Calculated properties

When a neutral phosphorus vacancy in AlGa3P4 (P-43m) (32-atom cell, from the pure elements) is calculated with PBEsol, the ΔEf is 3.7 eV.
Experimentally, In3Al2P5 (alloy, P63mc) has a band gap of 2.23 eV (nanostructure, 300 K, photoluminescence). We ran PBE on In3Al2P5 (I-4m2) and found that its calculated band-gap energy is 1.3 eV.
When the (11-20) surface of BeZn2SSe2 (P3m1) (5.7 Å film) is calculated with HSE06, the ionisation energy is 6.5 eV.
We ran PBEsol on an aluminum substitutional on silicon (site 1 of 2) in Ge3SiC (R3m) (1 in 8) and found that its a-axis lattice constant is 3.666 Å, its c lattice constant is 46.20 Å, its average of the 4 shortest interatomic distances from the doping site is 2.395 Å and its atomic volume change ΔΩ/Ω0 is 0.076 %.
When a neutral Hf-on-Ti antisite (site 1 of 2) in HfWTi2O8 (Cmm2) (24-atom cell) is calculated with optB88-vdW, the average DOS within approximately ±0.4 eV of the Fermi level is 0.395 states/eV per atom, the DOS spin polarization near EF is 31.47 %, the total magnetization of the cell is 1.894 μB and the highest spin moment of any atom is 0.555 μB.
When BiSbSeTe2 (C2/m) is calculated with PBE+D3 (remark: doubtful: it includes the strain energy of another functional's geometry), the ΔHf is -0.2 eV atom⁻¹.
When the (010) surface of RuWO5 (Amm2) (7.8 Å film) is calculated with PBEsol, the mean nearest-neighbour distance is 1.858 Å, the film thickness measured between the outermost atomic centers is 6.639 Å and the shortest nearest-neighbor distance is 1.787 Å.
When the (100) surface of FeB-type TiSi (Pnma) (16.3 Å film) is calculated with r2SCAN, the average DOS within approximately ±0.2 eV of the Fermi level is 0.446 states/eV per atom.
We ran SCAN on a two-dimensional crystal of SnCrTe3 and found that its highest spin moment of any atom is 3.108 μB.
When the (111) surface of Cs2TeCl6 (Fm-3m) (5.8 Å film) is calculated with PBE (remark: doubtful: it includes the strain energy of another functional's geometry), the surface energy per unit area is 0.0 J/m².
We ran Stillinger-Weber (force field) on Zn3HgCd4Te8 (C2) and found that its cell volume per atom is 32 Å³ per atom.
When Y2Sc3N5 (Immm) is calculated with PET-OMat-S (machine-learned potential), the Voigt–Reuss–Hill shear modulus is 131.7 GPa, the aggregate Young's modulus Y (VRH) is 315.6 GPa and the Poisson's ratio (Hill) is 0.198.
When a (11-20)-oriented slab of LiGaS2 (about 8 Å thick (on the ordered crystal's own axes), with O for the outermost S) is calculated with PBEsol, the calculated lowest direct bandgap is 2.217 eV.
When GeBiInTe4 (R3m) is calculated with rVV10 (remark: without LO-TO splitting), the highest optical phonon frequency at Γ is 146 cm⁻¹.
When an arsenic substitutional on germanium (site 3 of 3) in a sheet of GeP (1 in 18) is calculated with PBEsol, the electron affinity (EA) is 4.3 eV.
In the lab, TiO2 (rutile, P42/mnm) shows a mean surface energy of 2.2 J/m² (calorimetry). When the (001) surface of TiO2(B) (12.7 Å film) is calculated with PBEsol (remark: doubtful: it includes the strain energy of another functional's geometry), the surface energy per unit area is 0.6 J/m².
When TiWN2 (P-6m2) is calculated with PBEsol, the a-axis lattice constant is 2.845 Å, the c lattice constant is 5.571 Å, the crystal density is 11.04 g/cm³, the mean nearest-neighbour distance is 2.142 Å and the shortest nearest-neighbor distance is 2.130 Å.
When a neutral tellurium vacancy (site 1 of 6) in a sheet of BiSb3Te6 (20-atom cell) is calculated with HSE06@PBE (remark: doubtful), the electron affinity (EA) is 4.1 eV.
When the (100) surface of SrRu2As2 (I4/mmm) (4.2 Å film) is calculated with r2SCAN, the ionisation energy is 4.5 eV.
When neutral gallium on the phosphorus site (site 3 of 4) in InGa3Al2P6 (R3) (24-atom cell, from the pure elements) is calculated with PBEsol+D3 (remark: doubtful: it includes the strain energy of another functional's geometry), the ΔEf is 2.6 eV.
We ran r2SCAN on a neutral N vacancy (next to 2 Al and 2 Ga) in AlGaN2 (P-4m2) (32-atom cell, from the pure elements) and found that its ΔEf is 5.1 eV.
We ran PBE on the (100) surface of tetragonal GeO2 (15.6 Å film) and found that its ionisation energy is 8.2 eV.
We ran SevenNet-l3i5 (machine-learned potential) on neutral tantalum on the scandium site in ScTaO4 (Cmmm) (24-atom cell, from the pure elements) and found that its ΔEf is 3.5 eV.
As measured, ZrO2 (monoclinic, P21/c) has a mean surface energy of 2.9 J/m² (surface enthalpy, hydrated surface, averaged over facets, calorimetry on nanoparticles). We ran PET-OMAD-S (machine-learned potential) on the (010) surface of monoclinic ZrO2 (P21/c) (10.4 Å film) and found that its surface energy per unit area is 2.4 J/m².
We ran r2SCAN on the (001) surface of Sr2CuO4 (I4/mmm) (6.0 Å film) (remark: doubtful: it includes the strain energy of another functional's geometry) and found that its surface energy per unit area is 0.6 J/m².
When neutral tellurium on the germanium site in α-GeTe (R3m) (under -1.6% of biaxial strain in the (0001) plane, 32-atom cell, Te-rich) is calculated with PW91 (remark: doubtful: it includes the strain energy of another functional's geometry), the ΔEf is 1.2 eV.
When a (0001)-oriented slab of In (about 8 Å thick, with Al for the outermost In) is calculated with PBE, the average DOS within approximately ±0.2 eV of the Fermi level is 0.485 states/eV per atom.
When neutral interstitial zirconium in Zr2RuC (P63/mmc) (32-atom cell, from the pure elements) is calculated with PBEsol (remark: doubtful: the cell's symmetry or starting geometry may have kept it from a lower structure), the ΔEf is 2.9 eV.
We ran r2SCAN on W substituting for Mo in NbMoN2 (P-6m2) (1 in 9) and found that its substitutional energy is 0.4 eV.
When the (110) surface of LaSb2 (Cmce) (4.5 Å film) is calculated with PBE, the surface energy per unit area is 0.4 J/m².
When Ga4PAs2Sb (Pmm2) is calculated with HSE06, the calculated band-gap energy is 1.2 eV.
When the (11-20) surface of Cd3Zn2S3Se2 (R3m) (8.1 Å film) is calculated with AM05, the ionisation energy is 5.9 eV.